DFT results

- Cs4CrSeS3 (Cm): DFT-r2SCAN net magnetic moment 0.2 μB per atom
- Co2Ni7 (P-31m): DFT-r2SCAN net magnetic moment 1.0 μB per atom
- CoCu2Al4 (R-3m): DFT-PBEsol net magnetic moment 0.1 μB per atom
- MnIr2Al3(110) surface (P4/mmm), 8.3 Å slab: DFT-HSE06 net magnetic moment 0.7 μB per atom
- RhCo2NiAl4 (R-3m): OFR2 net magnetic moment 0.2 μB per atom
- Fe3Ni8(110) surface (C2/m), 9.5 Å slab: HSE12s (remark: doubtful: the run may have ended in a false, metastable or unconverged electronic or spin state) net magnetic moment 1.6 μB per atom
- RuNi3Cu2(11-20) surface (P3m1), 3.8 Å slab: DFT-PBEsol net magnetic moment 0.4 μB per atom
- Co2NiB (I-4): DFT-r2SCAN net magnetic moment 0.8 μB per atom
- Co2Pt2Ni3(100) surface (C2/m), 4.0 Å slab: DFT-r2SCAN net magnetic moment 1.1 μB per atom
- Hf2Co6B (Fm-3m): N12 net magnetic moment 0.3 μB per atom
- V3PO7, (11-20) film, about 8 Å thick (on the ordered crystal's own axes): DFT-HSE06 net magnetic moment 0.5 μB per atom
- Ir3Co4 (Imm2): BEEF-vdW (remark: not the ground state) net magnetic moment 0.8 μB per atom
- AgCo2NiF8(100) surface (Cmmm), 9.9 Å slab: r2SCAN+rVV10 (remark: not the ground state) net magnetic moment 0.8 μB per atom
- LaFeCN (P4/nmm), (100) surface, 5.4 Å film: DFT-HSE06 net magnetic moment 0.6 μB per atom
- YbFeGe (C2/m): HISS net magnetic moment 0.8 μB per atom
- Mg2MnPd3 (P-3m1), (10-10) surface, 11.4 Å film: DFT-r2SCAN (remark: not the ground state) net magnetic moment 0.8 μB per atom
- Co3Pt4Ni(100) surface (I4/mmm), 3.8 Å slab: DFT-PBEsol net magnetic moment 1.1 μB per atom
- Hf2NiAg3(110) surface (P4mm), 9.7 Å slab: DFT-PBEsol net magnetic moment 0.0 μB per atom
- SbVO4(001) surface (P21/c), 5.2 Å slab: WC (remark: not the ground state) net magnetic moment 0.0 μB per atom
- IrNi2Pd3 (Amm2): TPSS net magnetic moment 0.5 μB per atom
- RhCo(110) surface (P4mm), 3.7 Å slab: DFT-r2SCAN net magnetic moment 1.6 μB per atom
- Ti5CrRh4(110) surface (P4/mmm), 8.4 Å slab: DFT-r2SCAN (remark: doubtful) net magnetic moment 0.2 μB per atom
- PtNi2Cu3 (P-6m2), (11-20) surface, 6.4 Å film: DFT-r2SCAN net magnetic moment 0.2 μB per atom
- MnGaSn(001) surface (I4/mmm), 12.2 Å slab: PBEsol+SOC net magnetic moment 0.8 μB per atom
- GdFe2B2(100) surface (I4/mmm), 7.2 Å slab: DFT-HSE06 net magnetic moment 2.2 μB per atom
- RaCrS2, thin (001)-oriented layer, approximately 9 Å thick, indexed in the unit cell of the ordered structure: DFT-r2SCAN net magnetic moment 1.0 μB per atom
- Rh4Co(10-11) surface (R-3m), 9.2 Å slab: DFT-r2SCAN net magnetic moment 0.6 μB per atom
- GdGa2 (P6/mmm): DFT-HSE06 net magnetic moment 2.4 μB per atom
- PdNi4(110) surface (I4/m), 12.0 Å slab: HSE03 net magnetic moment 0.8 μB per atom
- Y2Ni7 (R-3m): DFT-r2SCAN net magnetic moment 0.2 μB per atom [observed: net moment = 0.0622 μB/atom]
- scheelite-type dysprosium vanadate(001) surface, 5.6 Å slab: DFT-HSE06 net magnetic moment 0.8 μB per atom
- FeCo5Ni2 (I4/mmm), (100) surface, 6.9 Å film: r2SCAN+rVV10 net magnetic moment 1.8 μB per atom